First-principles data

At the r2SCAN+SOC level, In4BiSe3 [I4/mmm] shows a density of states within about 0.2 eV of the Fermi energy of 0.364 states/eV per atom.

At the r2SCAN+D3(BJ) level, C4H9NO2Te [P-1] shows a direction-averaged hole mass mh (harmonic mean) of 2.259 m_e.

According to r²SCAN, CrFePt6 [P4/mmm] (+1.6% biaxial strain in the (110) plane, other dimensions held) has a mean distance to the closest neighbouring atom of 2.766 Å, a shortest Pt–neighbor distance in the first coordination shell of 2.756 Å and a largest Pt–ligand distance in the first coordination shell of 2.814 Å.

According to PBE0, trippkeite (CuAs2O4) (+1.5% biaxial strain in the (110) plane) has a largest atomic spin magnetic moment of 0.747 Bohr magnetons.

According to r²SCAN, Hf8NiPd [P4/mmm] (+1% uniaxial strain along [110]) has a density of states within about 0.2 eV of the Fermi energy of 0.901 states/eV per atom, an energy relative to the unstrained structure of 0.699 meV/atom and a σ_uniaxial (tensile > 0) of 1.076 GPa.

According to LDA, SnGe3Se3Te [Amm2] (+2% biaxial strain in the (100) plane, other dimensions held) has a threshold energy for strong absorption (10 per micrometer) of 0.816 eV, an optical reflectance for 589 nm light of 70.82 %, an index of refraction at 589 nm of 4.106, a k (589 nm) of 5.496, an index of refraction at 193 nm of 1.134 and a k (193 nm) of 2.010.

According to mBJ, LiNbCoAl [F-43m] has a direction-averaged hole mass mh (harmonic mean) of 0.321 m_e and a median optical transition energy of 2.080 eV.

According to mBJ, Mg4SSe2Te [Ama2] has a me* of 0.31 m_e.

At the r²SCAN level, BaCuPb2 [Cmcm] (on the lattice of BaCuSn2) shows a density of states within about 0.2 eV of the Fermi energy of 0.412 states/eV per atom.

At the HSE06 level, YCuC [P42/mmc] shows a ΔHf of -0.23 eV per atom.

According to HISS, Ca2ZrSnO6 [Pmm2] (on the lattice of Pb2ZrSnO6) (remark: doubtful) has a direction-averaged hole mass mh (harmonic mean) of 1.485 m_e.

According to LDA, LuIn3 [Pm-3m] has a density of states within about 0.4 eV of the Fermi energy of 0.418 states/eV per atom, a polycrystalline shear modulus in the Voigt-Reuss-Hill approximation of 33.26 GPa, an E_Hill of 86.18 GPa, a single-crystal elastic constant C11 of 110.8 GPa, a single-crystal elastic constant C12 of 49.98 GPa and a single-crystal elastic constant C44 of 35.30 GPa.

At the HSEsol level, Pb4CdS3Se2 [I4/mmm] (+2.4% uniaxial strain along [001]) shows a computed minimum vertical band gap of 1.041 eV.

At the r2SCAN+rVV10 level, MnNiV2O7 [C2] (-4.5% uniaxial strain along [001]) (remark: not the ground state) shows a largest atomic spin magnetic moment of 4.190 Bohr magnetons.

At the LDA level, TiCo7 [Fm-3m] (-1.5% biaxial strain in the (001) plane) shows a computed band-gap energy of 0.00 eV.

At the PBEsol level, TiNbPtSi3 [Amm2] shows a cell volume per atom of 15.4 Å³/atom.

At the HSE06 level, Sr2Ca2SiGe [Imma] (+1.5% biaxial strain in the (001) plane) shows a lattice parameter a of 7.102 Å, a b-axis lattice constant of 7.102 Å, a unit-cell parameter c of 15.35 Å, a theoretical density of 3.055 g/cm³, a mean distance to the closest neighbouring atom of 3.074 Å and a shortest Ge–neighbor distance in the first coordination shell of 3.057 Å.

At the PBEsol level, CaLaLiIn [F-43m] shows a cell volume per atom of 28.4 Å³/atom.

According to PET-MAD-S 1.6 (machine-learned potential), ScRu2As2 [I4/mmm] has a cell volume per atom of 16.7 Å³/atom.

At the vdW-DF3-opt2 level, BeAg2GeS4 [I-42m] (on the lattice of BeAg2SnS4) shows a computed minimum vertical band gap of 0.400 eV.

According to r2SCAN+rVV10, LuCoGaO4 [Cm] (at 3 GPa) has a me* of 0.40 m_e.

According to LDA, ZrS [P4/nmm] (+1.5% biaxial strain in the (110) plane) has a density of states within about 0.2 eV of the Fermi energy of 0.739 states/eV per atom and a mean Fermi speed of 4.330 10⁵ m/s.

According to PBEsol, NiSbO2 [C2221] (spins alternating (100) planes) has a density of states within about 0.4 eV of the Fermi energy of 0.255 states/eV per atom, a largest atomic spin magnetic moment of 0.853 Bohr magnetons and a total energy relative to the FM-initialised calculation of 12.54 meV per Ni atom.

Experimentally, CCl3F3Si (C2/m) has a volume of 21.24 Å³/atom (diffraction). According to HSE06+D3, CCl3F3Si [C2/m] has a cell volume per atom of 22.0 Å³/atom.